Calculated properties

Calculations on MnFePdNi$_9$ (Amm2) with PBEsol yield a D(E) averaged from about 0.4 eV below to about 0.4 eV above E$_F$ of 1.157 states/eV per atom, a spin polarization near the Fermi level of -34.93 % and a largest on-site spin moment of 3.156 μB.
With PBEsol+D3(BJ), we obtain for ordered Ba$_{0.5}$Sr$_{0.5}$Au$_5$ (P6/mmm) (-1.6% uniaxial strain along [0001]) a D(E) averaged from about 0.4 eV below to about 0.4 eV above E$_F$ of 0.388 states/eV per atom.
Calculations on SnReS2Se2 (P3m1) (-3% biaxial strain in the (0001) plane) with PBE+D3(BJ) yield a D(E) averaged from about 0.4 eV below to about 0.4 eV above E$_F$ of 0.616 states/eV per atom, a total energy per atom referenced to zero strain of 17.60 meV per atom and a mean in-plane stress σ$_∥$ (positive = tensile) of -3.159 GPa.
With r2SCAN, we obtain for Ni$_7$Ge$_2$Si$_2$ (P3m1) (at 8 GPa) a D(E) averaged from about 0.4 eV below to about 0.4 eV above E$_F$ of 0.471 states/eV per atom.
Calculations on MoReS$_2$Se$_2$ (Pm) with LDA (VWN) yield a D(E) averaged from about 0.4 eV below to about 0.4 eV above E$_F$ of 0.190 states/eV per atom.
With r2SCAN, we obtain for ZrFe$_6$Ge$_6$ (P6/mmm) a D(E) averaged from about 0.4 eV below to about 0.4 eV above E$_F$ of 0.477 states/eV per atom, a spin polarization near the Fermi level of -18.39 % and a largest on-site spin moment of 2.518 μB. Measurements on it find an ordered moment of 1.96 μB (for Fe, 2 K, powder neutron diffraction).
With LDA, we obtain for Hf3Si4C3Ge4 (R3m) a D(E) averaged from about 0.4 eV below to about 0.4 eV above E$_F$ of 0.425 states/eV per atom.
With WC, we obtain for HfMoSi (Pnma) (+2.25% shear strain between [010] and [001]) a D(E) averaged from about 0.4 eV below to about 0.4 eV above E$_F$ of 0.431 states/eV per atom.
Calculations on Ga6SbBi5 (Pmm2) (+0.8% uniaxial strain along [100]) with LDA yield a D(E) averaged from about 0.4 eV below to about 0.4 eV above E$_F$ of 0.104 states/eV per atom.
With optB88-vdW, we obtain for ordered PtS$_{0.5}$Se$_{1.5}$ (C2/m) (remark: doubtful: it relaxed to a cell whose proportions differ from the given one's by over 8%) a D(E) averaged from about 0.4 eV below to about 0.4 eV above E$_F$ of 0.166 states/eV per atom and an energy per atom referenced to the Pm atomic arrangement of -0.624 meV per atom.
Calculations on CuCo$_6$ (Cmcm) with MS2 yield a D(E) averaged from about 0.4 eV below to about 0.4 eV above E$_F$ of 0.827 states/eV per atom, a spin polarization near the Fermi level of -62.87 % and a largest on-site spin moment of 1.850 μB.
Calculations on V$_6$CN$_5$ (P2/m) (+2% biaxial strain in the (001) plane) with optB86b-vdW yield a D(E) averaged from about 0.4 eV below to about 0.4 eV above E$_F$ of 0.851 states/eV per atom.
Calculations on MnS2 (Pa-3) (spins alternating (001) planes) with PBEsol (remark: doubtful: the average over energy may be far from the value at the Fermi level itself, and can even change the other way) yield a D(E) averaged from about 0.4 eV below to about 0.4 eV above E$_F$ of 0.703 states/eV per atom.
With GFN1-xTB (tight binding), we obtain for NbWSe$_4$ (P$\bar{3}$m1) a D(E) averaged from about 0.4 eV below to about 0.4 eV above E$_F$ of 0.549 states/eV per atom.
With PBEsol, we obtain for Ti$_2$B (Fd$\bar{3}$m) a D(E) averaged from about 0.4 eV below to about 0.4 eV above E$_F$ of 0.872 states/eV per atom.
Calculations on NbW$_2$MoS$_8$ (P3m1) with GFN1-xTB (tight binding) (remark: doubtful: it relaxed to a cell whose proportions differ from the given one's by over 8%) yield a D(E) averaged from about 0.4 eV below to about 0.4 eV above E$_F$ of 0.260 states/eV per atom.